Ca2PbSi3O9 (P-1): calculated and measured properties

Density
- calculated, r2SCAN+rVV10: 4.42 g/cm³
- calculated, r2SCAN: 4.35 g/cm³
- expt.: 4.31 g/cm³ (margarosanite)

Volume
- calculated, r2SCAN: 13.13 Å³/atom
- calculated, r2SCAN+rVV10: 12.91 Å³/atom
- expt.: 13.24 Å³/atom (diffraction)